First-principles data

At the DFT (PBEsol) level, Mg2ZnO3 in Immm (at 4 GPa) shows an atomic volume of 9.3 Å³ per atom.

At the MACE-MPA-0 (machine-learned potential) level, LiScTe2 in P-3m1 shows an atomic volume of 26.0 Å³ per atom.

According to DFT (r2SCAN), InAl3N3P in Amm2 has an atomic volume of 13.8 Å³ per atom.

At the DFT (PBEsol) level, BeMgZn2S4 in P-42m (-1.5% biaxial strain in the (100) plane) shows an atomic volume of 18.3 Å³ per atom.

At the DFT-LDA level, Ti3S2Se4 in P3m1 (-0.5% biaxial strain in the (0001) plane) shows an atomic volume of 18.9 Å³ per atom.

According to PBE0, MgCd2HgTe4 in Pm has an atomic volume of 34.9 Å³ per atom.

At the PET-OMAD-S (machine-learned potential) level, Hf3TaCN3 in Pmm2 shows an atomic volume of 11.3 Å³ per atom.

According to DFT (PBEsol), AgBSe2 in I-42d has an atomic volume of 18.6 Å³ per atom.

At the hybrid DFT (HSE06) level, WRu2Ag in Ama2 shows an atomic volume of 14.5 Å³ per atom.

As measured, V3Pd (Pm-3n) has a volume of 13.96 Å³/atom (diffraction). At the optPBE-vdW level, A15 V3Pd in Pm-3n shows an atomic volume of 14.0 Å³ per atom.

At the BLYP level, GaB3As3Sb in P3m1 shows an atomic volume of 18.2 Å³ per atom.

At the B3LYP level, B8 BaO shows an atomic volume of 21.3 Å³ per atom.

At the PET-OMat-S (machine-learned potential) level, Rb2PdSSe in Imm2 shows an atomic volume of 28.9 Å³ per atom.

According to vdW-DF2, Sr2PdAl in R3m has an atomic volume of 35.5 Å³ per atom.

According to AM05, ZnPtAs in F-43m has an atomic volume of 17.4 Å³ per atom.

As measured, HfSi (Pnma) has a volume of 16.97 Å³/atom (diffraction). According to DFT (PBEsol), HfSi in Cmcm has an atomic volume of 16.6 Å³ per atom.